Computed values

DD-r2SCANH run on scheelite-type MoCaO4 finished: calculated band-gap energy = 5.89 eV; vs lab value: band gap 3.87 eV (powder, optical band gap)
DFT (LDA) run on SiP, freestanding sheet, bilayer, parallel stacking, P over P finished: calculated band-gap energy = 1.12 eV